When BaO (Fm-3m) is measured, the refractive index is 1.98 (at 589.3 nm, 293 K). r2SCAN with independent particles and r2SCAN's gap, at 589 nm gives rock-salt BaO (at the r²SCAN equilibrium geometry) an optical index n of 2.08 and an optical anisotropy Δn of 0.000. B3LYP predicts that La2Ti2O7 (P21) (remark: of the electrons alone, at long wavelengths) has an optical index n of 2.15 and an optical anisotropy Δn of 0.0936. Experimentally, ZnSiP2 (I-42d) has a refractive index of 3.06 (at 900 nm, in the basal plane, 300 K) and a size of the birefringence of 0.007 (at 2066 nm, 300 K). DFT-PBEsol predicts that chalcopyrite ZnSiP2 (remark: of the electrons alone, at long wavelengths) has an optical index n of 3.29 and an optical anisotropy Δn of 0.0212. hybrid DFT (HSE06) gives Bi1 Mg2 O6 V1 (Pnma) (remark: of the electrons alone, at long wavelengths) an optical index n of 1.88 and an optical anisotropy Δn of 0.141. In experiments on CaNb2O6 (Pbcn), the refractive index is 2.07 (fersmite, at 589 nm, least principal value, natural mineral, about 6 wt% rare-earth oxides and 2 wt% TiO2). hybrid DFT (HSE06) predicts that columbite-type CaNb2O6 (remark: of the electrons alone, at long wavelengths) has an optical index n of 2.02 and an optical anisotropy Δn of 0.106. As measured, NaIO4 (I41/a) has a refractive index of 1.743 (powder, at 589 nm, along c, grain immersion in white light). PBE+D3 predicts that scheelite-type NaIO4 (I41/a) (remark: of the electrons alone, at long wavelengths) has an optical index n of 1.80 and an optical anisotropy Δn of 0.0600. Measurements on AgGaS2 (I-42d) find a refractive index of 2.4 (chalcopyrite, mid-infrared) and a size of the birefringence of 0.054 (ne < no). DFT-PBEsol gives chalcopyrite AgGaS2 (I-42d) (remark: of the electrons alone, at long wavelengths) an optical index n of 2.76 and an optical anisotropy Δn of 0.0330. Measurements on Mg1 O1 (Fm-3m) find a refractive index of 1.73 (at 589 nm). PBE0 predicts that Mg1 O1 (Fm-3m) (remark: of the electrons alone, at long wavelengths) has an optical index n of 1.72 and an optical anisotropy Δn of 0.000. revPBE+D3 gives scheelite LiGdF4 (remark: of the electrons alone, at long wavelengths) an optical index n of 1.55 and an optical anisotropy Δn of 0.0462. Measurements on Ca1 Ga2 O4 (phase not stated) find a refractive index of 1.751 (at 589 nm, least principal value). PBE+D3 predicts that Ca1 Ga2 O4 (Pna21) (remark: of the electrons alone, at long wavelengths) has an optical index n of 1.89 and an optical anisotropy Δn of 0.0488. In experiments on PbSO4 (Pnma), the refractive index is 1.89 (anglesite, at 589 nm) and the size of the birefringence is 0.017 (anglesite, at 589 nm, gamma minus alpha). r2SCAN+D3 predicts that anglesite (PbSO4) (Pnma) (remark: of the electrons alone, at long wavelengths) has an optical index n of 1.89 and an optical anisotropy Δn of 0.0172. In the lab, GaP (F-43m) shows a refractive index of 3.31. r2SCAN with independent particles and G0W0's gap, at long wavelengths gives zinc-blende GaP (at the r²SCAN equilibrium geometry) an optical index n of 2.95 and an optical anisotropy Δn of 0.000. When MoSe2 (P63/mmc) is measured, the refractive index is 4.93 (2H, at 590 nm, Kramers-Kronig reflectivity) and the size of the birefringence is 1.44 (layered, uniaxial, at 1550 nm, optically negative, spectroscopic ellipsometry). r2SCANh predicts that 2H-MoSe2 (P63/mmc) (remark: of the electrons alone, at long wavelengths) has an optical index n of 3.41 and an optical anisotropy Δn of 1.54. DFT-PBEsol predicts that ZrSe3 (P21/m) (on the r2SCAN+rVV10 structure) (remark: on the structure from r²SCAN+rVV10, of the electrons alone, at long wavelengths) has an optical index n of 3.35 and an optical anisotropy Δn of 0.990. PBEsol+U gives Fe1 Gd1 O3 (Pnma) (remark: of the electrons alone, at long wavelengths, on the crystal relaxed again in that, with a U of 3.5 eV on Fe) an optical index n of 2.60 and an optical anisotropy Δn of 0.0681. Experimentally, B3 Ca4 Gd1 O10 (Cm) has a size of the birefringence of 0.035 (single crystal, at 532 nm). revPBE predicts that B3 Ca4 Gd1 O10 (Cm) (remark: of the electrons alone, at long wavelengths) has an optical index n of 1.79 and an optical anisotropy Δn of 0.0360. Experimentally, Si (Fd-3m) has a refractive index of 3.4 (rounded). hybrid DFT (HSE06) gives Si-I (remark: of the electrons alone, at long wavelengths) an optical index n of 3.34 and an optical anisotropy Δn of 0.000. As measured, SrF2 (Fm-3m) has a refractive index of 1.433 (at 1050 nm). r2SCAN with independent particles and G0W0's gap, at 589 nm gives cubic SrF2 (at the r²SCAN equilibrium geometry) an optical index n of 1.42 and an optical anisotropy Δn of 0.000. PBEsol+U predicts that spinel CdCr2O4 (Fd-3m) (remark: of the electrons alone, at long wavelengths, on the crystal relaxed again in that, with a U of 2.8 eV on Cr) has an optical index n of 2.35 and an optical anisotropy Δn of 0.000. Measurements on SnSe (Pnma) find a refractive index of 3.9 (orthorhombic distorted rock salt, 300 K). DFT (r2SCAN) predicts that alpha-SnSe (Pnma) (on the r2SCAN+rVV10 structure) (remark: of the electrons alone, at long wavelengths) has an optical index n of 3.88 and an optical anisotropy Δn of 0.259. Experimentally, B4C (R-3m) has a refractive index of 3.19 (at 18500 nm). DFT-PBE gives rhombohedral B4C (R-3m) (remark: of the electrons alone, at long wavelengths) an optical index n of 2.88 and an optical anisotropy Δn of 0.297. r2SCAN+D3 gives CaV2O6 (C2/m) (remark: of the electrons alone, at long wavelengths) an optical index n of 1.97 and an optical anisotropy Δn of 0.243. In experiments on Y3Ga5O12 (Ia-3d), the refractive index is 1.93 (single crystal, at 633 nm). PBE0 predicts that Y3Ga5O12 (Ia-3d) (remark: of the electrons alone, at long wavelengths) has an optical index n of 1.91 and an optical anisotropy Δn of 0.000. BLYP predicts that Ba9SrTi10O30 (P4) (remark: it relaxed far from the starting structure; of the electrons alone, at long wavelengths) has an optical index n of 2.28 and an optical anisotropy Δn of 0.236.